Q: What does r²SCAN give for RbAu(SeO₄)₂ in C2/m?
A: The volume per atom is 16 Å³ per atom.
Experiment gives RbAu(SeO4)2 (C2/m) a volume of 15.55 Å³/atom (diffraction).

Q: What does r2SCAN+rVV10 give for CeTeCl in P4/nmm?
A: The volume per atom is 28 Å³ per atom.

Task: estimate the r²SCAN result for monoclinic zirconia.
Answer: volume per atom 12 Å³ per atom
Experiment gives it a volume of 11.74 Å³/atom (diffraction).

Q: What does r2SCAN+U+rVV10 give for Cs₃Ti₂Br₉ in Cmc2₁?
A: The volume per atom is 33 Å³ per atom.

Q: What does r2SCAN+rVV10 give for HfP₂O₆F₂ in P-3m1?
A: The volume per atom is 13 Å³ per atom.

Task: estimate the r2SCAN+rVV10 result for CoInTiS3 in P21/m.
Answer: volume per atom 20 Å³ per atom

Task: estimate the r²SCAN result for LaBiO4 in P21/c.
Answer: volume per atom 15 Å³ per atom

Q: What does r²SCAN give for Mg₃WO₆ in P2₁/c?
A: The volume per atom is 10 Å³ per atom.

Q: What does r²SCAN give for Nb₃N₂ in R-3c?
A: The volume per atom is 12 Å³ per atom.

Q: What does r2SCAN+rVV10 give for NiTe in R-3m?
A: The volume per atom is 21 Å³ per atom.
Experimentally, NiTe (P63/mmc) has a volume of 18.15 Å³/atom (diffraction).

Q: What does r2SCAN+U+rVV10 give for VBr₃ (vanadium(III) bromide) in P-1?
A: The volume per atom is 28 Å³ per atom.

Task: estimate the r2SCAN+rVV10 result for Bi₆WO₁₂ in R-3.
Answer: volume per atom 15 Å³ per atom